Simulation summary

monoclinic Nb1 Ni1 Pt2 (C2/m, #12) by HSE -> mean atomic volume 14.5 Å^3/atom
hexagonal Au1 Cs1 (P-6m2, #187) by HSE -> mean atomic volume 50.8 Å^3/atom [experiment: Au1 Cs1 (Pm-3m): volume = 38.71 Å³/atom (diffraction)]
hexagonal As1 C2 Hf4 Te1 (P-6m2, #187) by r²SCAN -> mean atomic volume 16.6 Å^3/atom
rhombohedral Al1 As4 In4 P1 (R3m, #160) by PBEsol0 -> mean atomic volume 26.0 Å^3/atom